At the PBEsol level, hcp titanium (+0.5% biaxial strain in the (0001) plane) shows an atomic volume of 16.8 A^3/atom. Measurements on unstrained Ti (P63/mmc) find a volume of 17.64 Å³/atom (diffraction).
At the SevenNet-0 (machine-learned potential) level, SnGeO2Te2 (space group Cmmm) shows an atomic volume of 21.4 A^3/atom.